| compound | symmetry | system | functional | remark | volume [Å³ per atom] | experiment |
|---|---|---|---|---|---|---|
| Sc2BiTiO6 | R3 | - | DFT (PBEsol) | - | 12 | - |
| NiCuAg4Sb2 | Pmm2 | - | DFT (PBE) | - | 18 | - |
| HfOS | P213 | - | SCAN | - | 15 | - |
| AlGa3N4 | Pm | 38% unlike-species pairs, Pm ordering | SevenNet-0 (machine-learned potential) | - | 11 | - |
| CoAgCu | Imm2 | - | SevenNet-0 (machine-learned potential) | - | 14 | - |
| PtZrS2Se2 | C2/m | - | PBE+D3(BJ) | - | 21 | - |
| SnHfSe4 | P-4m2 | at a pressure of 1.5 GPa | DFT (PBE) | - | 25 | - |
| Sb4P3I3 | Pm | - | DFT (PBEsol) | - | 29 | - |
| Fe2BiTiO6 | R3 | - | DFT (PBEsol) | - | 11 | - |
| ZnSn3O4 | Pmm2 | (001) in-plane biaxial strain of -0.75% | PBE+D3(BJ) | - | 17 | - |
| In3AsSb2 | Imm2 | under uniaxial strain of +1.5% in the [100] direction | DFT (PBEsol) | - | 33 | - |
| Pb5STe4 | I4/mmm | +1.5% biaxial strain in the (001) plane | DFT (PBE) | - | 35 | - |
| In4Co2Y5 | Pbam | - | DFT (PBE) | - | 23 | - |
| WSTe | R3m | - | PBE+D3(BJ) | - | 20 | - |
| K4P3I3 | Cm | - | rev-vdW-DF2 | - | 44 | - |
| MoBaO3 | Pm-3m | at a pressure of 20 GPa | LAK | - | 12 | - |
| VMgAsO6 | Cm | - | PET-OMAD-S (machine-learned potential) | - | 13 | - |
| Cd2AsBr | R3m | - | DFT (PBEsol) | - | 30 | - |
| Ru4Pt2NiAl7 | P4mm | +2.4% uniaxial strain along [110] | DFT (r2SCAN) | - | 13 | - |
| Zn5MgO6 | R3 | (0001) in-plane biaxial strain of +2% | DFT (PBEsol) | - | 12 | - |
| TiNbTaN3 | P-6m2 | under uniaxial strain of +1% in the [11-20] direction | revTPSS | - | 10 | - |
| K3Li3PAs | R3m | +1.6% biaxial strain in the (0001) plane | DFT (PBEsol) | - | 27 | - |
| lacunar spinel AlMo4S8 | F-43m | (001) in-plane biaxial strain of +0.75% | DFT (PBEsol) | - | 17 | unstrained AlMo4S8 (F-43m): volume 17.65 Å³/atom (diffraction) |
| CdPbSe2 | R3m | at a pressure of 1 GPa | PET-MAD-S 1.6 (machine-learned potential) | - | 33 | - |
| Zn2SeTe | R3m | (0001) in-plane biaxial strain of -1% | PET-MAD-S 1.6 (machine-learned potential) | - | 25 | - |
| In2PAs | P3m1 | - | GFN1-xTB (tight binding) | - | 27 | - |
| PdNiAu2Sn4 | P-3m1 | +2.4% biaxial strain in the (0001) plane | MACE-MPA-0 (machine-learned potential) | - | 22 | - |
| SbFeO3 | R3c | - | DFT (PBEsol) | - | 12 | - |
| NaSbF6 | Fm-3m | - | DFT (PBEsol) | - | 19 | volume 17.13 Å³/atom (diffraction) |
| Si8C5Ge3 | Cm | under uniaxial strain of -2.4% in the [001] direction | DFT (r2SCAN) | - | 14 | - |
| HgTe | F-43m | - | revPBE+D3(BJ) | - | 35 | volume 33.70 Å³/atom (diffraction) |
| Ni3CoGeSi3 | Pm | (010) in-plane biaxial strain of +3% | GFN1-xTB (tight binding) | doubtful: it relaxed to a cell whose proportions differ from the given one's by over 8% | 13 | - |